First-principles data

At the PBEsol level, Ti2RuCu (P4mm, no. 99) shows a resistivity times mean free path, ρλ (in the basal plane) of 10.55 10⁻¹⁶ Ω m² and a resistivity times mean free path, ρλ (along c) of 8.534 10⁻¹⁶ Ω m².
At the PBE level, hexagonal InN (ε_biax = +1.5% in the (0001) plane) shows a volume of 16.3 Å³ per atom. In experiments on unstrained InN (P63mc), the volume is 15.39 Å³/atom (diffraction).